Computed values

## PbSiGe<sub>2</sub> [P-4m2, tetragonal]
r2SCAN results
average volume per atom: 26.0 Å^3/atom

## LiZnPS<sub>4</sub> (lithium zinc thiophosphate) [I-4, tetragonal]
PBEsol results
average volume per atom: 20.8 Å^3/atom
experimental value: volume 20.96 Å³/atom (diffraction)